First-principles data

Ru5GeSi4 in R-3m
functional: DFT-r2SCAN
electronic density of states near the Fermi level (within about 0.2 eV): 0.140 states/eV per atom

ε-titanium dihydride in I4/mmm, (110) in-plane biaxial strain of +1%
functional: DFT-PBEsol
perpendicular strain ε⊥ along the (110) normal: -1.677 %

GeSiO4 in P21, at 8 GPa
functional: DFT-r2SCAN
remark: doubtful
mh* (harmonic average over directions): 3.571 m0

TiNbCo4Al2 in P-4m2, -0.5% biaxial strain in the (001) plane
functional: DFT-PBE
perpendicular strain ε⊥ along the (001) normal: 0.533 %

Sc2Se2Te, sheet, +3.6% biaxial strain in its plane
functional: DFT (LDA)
mh* (harmonic average over directions): 0.188 m0

PtPdSe2S2, sheet, +1.5% uniaxial strain along a shortest lattice vector
functional: DFT-PBE
in-plane transverse strain: -0.063 %

cubic rubidium tin tribromide (RbSnBr₃) in Pm3̄m, (111) in-plane biaxial strain of +1%
functional: DFT-r2SCAN
atomic volume: 40 Å³/atom

tetragonal Au₂ZnSnS₄ in I4̄2m
functional: DFT-PBEsol
crystallographic density Dx: 6.636 g/cc
average nearest-neighbour interatomic distance: 2.390 Å
unit-cell edge length a: 5.537 Å
c-axis lattice parameter: 11.53 Å
mean S-site bond distance (CN = 4): 2.432 Å

hexagonal MoWP₂Cl₂ in P6̄m2, in the MoWP₂Br₂ lattice
functional: DFT (LDA)
electronic density of states near the Fermi level (within about 0.2 eV): 0.920 states/eV per atom

tetragonal ordered Si₀.₅Sn₀.₂₅Ge₀.₂₅ in P4̄m2
functional: DFT (LDA)
B0: 71 GPa

delafossite LaCuO2 in R-3m
functional: DFT-PBE
atomic volume: 18 Å³/atom
expt.: volume 18.10 Å³/atom (diffraction)

cubic Ni₂AgSn in Fm3̄m, uniaxial [111] strain of -1.5%
functional: DFT-PBEsol
electronic density of states near the Fermi level (within about 0.2 eV): 0.547 states/eV per atom
average vF: 6.325 10⁵ m/s
total energy per atom referenced to zero strain: 2.292 meV atom⁻¹
σ_uniaxial (tensile > 0): -3.494 GPa

Pb2ZrTiO6 in Pmm2
functional: PBE+U
effective mass of electrons: 0.34 m0

orthorhombic Co₂RuO₄ in Imma
functional: HSEsol
net magnetization: 0.4 μB/atom

WMoS4 in Pmma, at 4 GPa
functional: DFT (LDA)
theoretical band gap: 0.5 eV
expt.: WMoS4 (alloy, P63/mmc) at ambient pressure: band gap 1.4 eV (photoluminescence at ambient conditions)

4H-zinc(II) sulfide, (0001) in-plane biaxial strain of +0.75%
functional: DFT (LDA)
atomic volume: 19 Å³/atom
expt.: unstrained ZnS (4-layer polytype, P63mc): volume 19.81 Å³/atom (diffraction)

MoPtNi in Imm2, +2% uniaxial strain along [001]
functional: SevenNet-0 (machine-learned potential)
total energy per atom referenced to zero strain: 1.771 meV atom⁻¹
σ_uniaxial (tensile > 0): 2.021 GPa

In3GaSe2S2 in P3m1, -1.5% biaxial strain in the (0001) plane
functional: PBE+D3(BJ)
atomic volume: 26 Å³/atom

rhombohedral PbSnSTe in R3m, (0001) in-plane biaxial strain of -1%
functional: DFT (LDA)
atomic volume: 27 Å³/atom

MnBiSbTe4, sheet
functional: LDA (VWN)
largest local spin magnetic moment μ_spin: 4.211 μB

SnO2 in P63mc, +1.5% biaxial strain in the (0001) plane
functional: PBE+D3(BJ)
total energy per atom referenced to zero strain: 5.965 meV atom⁻¹
mean in-plane stress σ∥ (positive = tensile): 4.839 GPa

trigonal GeSi₂C₂Sn in P3m1, +2.25% (0001) biaxial strain, out-of-plane dimension fixed
functional: DFT-PBEsol
average nearest-neighbour interatomic distance: 2.111 Å
shortest C nearest-neighbour distance: 1.898 Å
longest center-to-vertex distance in the C coordination polyhedron: 2.217 Å

Nb2AsP in Imm2
functional: PET-OMat-S (machine-learned potential)
formation energy from the elements: -0.8 eV per atom

cadmium(II) fluoride (CdF₂), 2D sheet
functional: DFT-HSE06
theoretical band gap: 5.9 eV

indium(II) sulfide (InS), 2D sheet, in the InSe lattice
functional: WC
electron affinity (EA): 4.8 eV

In4GaP4As in Imm2
functional: SCAN
effective mass of electrons: 0.06 m0

ScGeSbTe4 in I-4m2, +1.5% biaxial strain in the (001) plane
functional: PET-OMAD-S (machine-learned potential)
total energy per atom referenced to zero strain: 5.340 meV atom⁻¹
mean in-plane stress σ∥ (positive = tensile): 1.884 GPa

rhombohedral ZrNb₃N₄ in R3̄m, under 4 GPa pressure
functional: DFT-PBEsol
remark: doubtful
electronic density of states near the Fermi level (within about 0.2 eV): 0.448 states/eV per atom

rock-salt BaSe in Fm-3m
functional: GW (G0W0@PBE)
theoretical band gap: 3.0 eV
expt.: band gap 3.42 eV (NaCl structure, 2 K, indirect, X-Gamma)

trigonal TiSnSi₂O₈ in P3, under 4 GPa pressure
functional: PET-OMat-S (machine-learned potential)
atomic volume: 18 Å³/atom

tetragonal ordered Sn₀.₅Ge₀.₅O in P4/nmm
functional: DFT (LDA)
atomic volume: 15 Å³/atom

indium monobromide (InBr), 2D sheet
functional: DFT-PBEsol
effective mass of electrons: 0.28 m0